{"formula": "Co8Mn", "sg": "I4/mmm", "xc": "r2SCAN", "unit-cell edge length a [Å]": 7.520, "c-axis lattice parameter [Å]": 3.547, "density ρ [g/cm³]": 8.715, "mean distance to the closest neighbouring atom [Å]": 2.428, "min. internuclear distance [Å]": 2.406}
{"formula": "ScIn2CrO6", "sg": "R3", "xc": "HSE06", "unit-cell edge length a [Å]": 5.316, "c-axis lattice parameter [Å]": 14.16, "density ρ [g/cm³]": 6.072, "mean distance to the closest neighbouring atom [Å]": 2.034, "mean bond length at the In site for 6-fold coordination [Å]": 2.192}
{"formula": "K4CdBi2", "sg": "R-3m", "xc": "HSE06", "unit-cell edge length a [Å]": 6.184, "c-axis lattice parameter [Å]": 30.33, "density ρ [g/cm³]": 3.406, "mean distance to the closest neighbouring atom [Å]": 3.264, "min. internuclear distance [Å]": 2.742}
{"formula": "MgPt3O6", "sg": "Cmmm", "case": "Be substituting for Mg, 1 in 4", "xc": "r2SCAN", "unit-cell edge length a [Å]": 7.100, "length of lattice vector b [Å]": 9.984, "c-axis lattice parameter [Å]": 3.171, "mean dopant–neighbour distance over the 8 closest atoms [Å]": 2.325, "relative change in mean atomic volume [%]": 0.332}
{"formula": "Mg2Sn4Sr", "sg": "P-1", "xc": "r2SCAN", "unit-cell edge length a [Å]": 6.482, "length of lattice vector b [Å]": 6.991, "c-axis lattice parameter [Å]": 9.111}
{"formula": "CsCl-type ruthenium aluminide", "case": "cobalt incorporated on the ruthenium sublattice (Co_Ru), sublattice concentration 1/16", "xc": "r2SCAN", "unit-cell edge length a [Å]": 2.975, "mean dopant–neighbour distance over the 8 closest atoms [Å]": 2.554, "relative change in mean atomic volume [%]": -0.780}
{"formula": "Al5AsGaP5", "sg": "Pm", "case": "antimony incorporated on the phosphorus sublattice (Sb_P) (site 3 of 5), sublattice concentration 1/10", "xc": "r2SCAN", "unit-cell edge length a [Å]": 6.814, "length of lattice vector b [Å]": 3.935, "c-axis lattice parameter [Å]": 9.643, "mean dopant–neighbour distance over the 4 closest atoms [Å]": 2.565, "relative change in mean atomic volume [%]": 3.186}
{"formula": "Ti3TaRu4", "sg": "P4/mmm", "xc": "r2SCAN", "unit-cell edge length a [Å]": 3.089, "c-axis lattice parameter [Å]": 12.36, "density ρ [g/cm³]": 10.27, "mean distance to the closest neighbouring atom [Å]": 2.665, "min. internuclear distance [Å]": 2.646}
{"formula": "Sn3PtS5Se3", "sg": "Pm", "case": "Br substituting for S (site 1 of 5), 1 in 10", "xc": "r²SCAN+D3(BJ)", "unit-cell edge length a [Å]": 6.409, "length of lattice vector b [Å]": 3.732, "c-axis lattice parameter [Å]": 11.96, "mean dopant–neighbour distance over the 3 closest atoms [Å]": 2.860, "relative change in mean atomic volume [%]": 2.147}
{"formula": "Sr2MgRh4As3", "sg": "C222", "case": "Al substituting for As (4-fold site), 1 in 9", "xc": "r2SCAN", "unit-cell edge length a [Å]": 5.910, "length of lattice vector b [Å]": 5.910, "c-axis lattice parameter [Å]": 10.76, "mean dopant–neighbour distance over the 4 closest atoms [Å]": 2.548, "relative change in mean atomic volume [%]": 0.360}
{"formula": "Ga2La2Sn", "sg": "P4/mbm", "case": "zinc incorporated on the gallium sublattice (Zn_Ga), sublattice concentration 1/12", "xc": "r2SCAN", "unit-cell edge length a [Å]": 7.494, "c-axis lattice parameter [Å]": 4.696, "average nearest-neighbor distance at the doped site [Å]": 2.551, "relative change in mean atomic volume [%]": -0.168}
{"formula": "HfIrGe", "sg": "Pnma", "xc": "r2SCAN", "unit-cell edge length a [Å]": 6.513, "length of lattice vector b [Å]": 4.022, "c-axis lattice parameter [Å]": 7.528, "expt.": "a = 6.49, b = 4.014, c = 7.52 Å (polycrystal, 295 K, powder XRD, on the paper's own axes)"}
{"formula": "Ag2Au", "sg": "Fddd", "case": "copper incorporated on the gold sublattice (Cu_Au), sublattice concentration 1/8", "xc": "r2SCAN", "unit-cell edge length a [Å]": 5.882, "length of lattice vector b [Å]": 5.883, "c-axis lattice parameter [Å]": 23.79, "mean dopant–neighbour distance over the 12 closest atoms [Å]": 2.855, "relative change in mean atomic volume [%]": -1.263}
{"formula": "MgTiF6", "sg": "Fm-3m", "xc": "r2SCAN", "unit-cell edge length a [Å]": 7.687}
{"formula": "CdAs2", "sg": "I4122", "case": "Au substituting for Cd, 1 in 8", "xc": "r2SCAN", "unit-cell edge length a [Å]": 8.030, "c-axis lattice parameter [Å]": 4.701, "mean dopant–neighbour distance over the 4 closest atoms [Å]": 2.608, "relative change in mean atomic volume [%]": -0.965}
{"formula": "8H-ZnS", "sg": "P63mc", "case": "Re substituting for Zn (site 2 of 4), 1 in 24", "xc": "r2SCAN", "unit-cell edge length a [Å]": 3.803, "c-axis lattice parameter [Å]": 25.00, "mean dopant–neighbour distance over the 4 closest atoms [Å]": 2.318, "relative change in mean atomic volume [%]": 0.038}
{"formula": "CuRh2Si", "sg": "P4/mmm", "case": "gallium incorporated on the silicon sublattice (Ga_Si), sublattice concentration 1/8", "xc": "r2SCAN", "unit-cell edge length a [Å]": 2.889, "c-axis lattice parameter [Å]": 6.067, "mean dopant–neighbour distance over the 8 closest atoms [Å]": 2.519, "relative change in mean atomic volume [%]": 0.452}
{"formula": "InGaAl2P4", "sg": "P-4m2", "xc": "r2SCAN", "unit-cell edge length a [Å]": 3.939, "c-axis lattice parameter [Å]": 22.35}
{"formula": "Al6PAs3Sb2", "sg": "Pm", "xc": "r2SCAN", "unit-cell edge length a [Å]": 7.115, "length of lattice vector b [Å]": 4.109, "c-axis lattice parameter [Å]": 10.06}
{"formula": "K2AgBi", "sg": "Cmcm", "case": "Sn substituting for Bi, 1 in 8", "xc": "r2SCAN", "unit-cell edge length a [Å]": 10.58, "length of lattice vector b [Å]": 8.502, "c-axis lattice parameter [Å]": 6.379, "mean dopant–neighbour distance over the 2 closest atoms [Å]": 2.711, "relative change in mean atomic volume [%]": -0.031}
{"formula": "AgF4Mg", "sg": "P2_1/c", "xc": "r2SCAN", "unit-cell edge length a [Å]": 5.490, "length of lattice vector b [Å]": 4.934, "c-axis lattice parameter [Å]": 5.519, "density ρ [g/cm³]": 4.763, "mean distance to the closest neighbouring atom [Å]": 2.015, "conventional unit-cell parameter β [deg]": 103.8}
{"formula": "Hf3S7SeZr", "sg": "P3m1", "case": "antimony incorporated on the hafnium sublattice (Sb_Hf) (site 2 of 3), sublattice concentration 1/12", "xc": "r²SCAN+D3(BJ)", "unit-cell edge length a [Å]": 3.667, "c-axis lattice parameter [Å]": 23.67, "mean dopant–neighbour distance over the 6 closest atoms [Å]": 2.649, "relative change in mean atomic volume [%]": 0.778}
{"formula": "kotulskite (palladium monotelluride)", "case": "bismuth incorporated on the palladium sublattice (Bi_Pd), x_Bi = 6.25%", "xc": "r2SCAN", "unit-cell edge length a [Å]": 4.222, "c-axis lattice parameter [Å]": 5.833, "mean dopant–neighbour distance over the 8 closest atoms [Å]": 3.049, "relative change in mean atomic volume [%]": 3.626}
{"formula": "ZnO", "sg": "I4cm", "xc": "HSE06", "unit-cell edge length a [Å]": 6.407, "c-axis lattice parameter [Å]": 5.213, "density ρ [g/cm³]": 5.052, "mean distance to the closest neighbouring atom [Å]": 1.911, "min. internuclear distance [Å]": 1.911, "expt.": "ZnO (P63mc): density = 5.606 g/cm³ (bulk)"}